Simulation summary

Q: What does revPBE+D3(BJ) give for 4H-stannic sulfide (space group P6$_3$mc, No. 186)?
A: The atomic volume is 22 A^3/atom.

Task: estimate the DFT (PBEsol) result for NiPd (space group R-3m, No. 166).
Answer: atomic volume 13 A^3/atom

Q: What does DFT (LDA) give for ordered Ta$_{0.375}$Nb$_{0.625}$ (space group Pmmm, No. 47)?
A: The atomic volume is 17 A^3/atom.

Q: What does DFT (LDA) give for AgGaTe2 (space group I-42d)?
A: The atomic volume is 29 A^3/atom.
Measurements on AgGaTe2 (I-42d) find a volume of 29.51 Å³/atom (diffraction).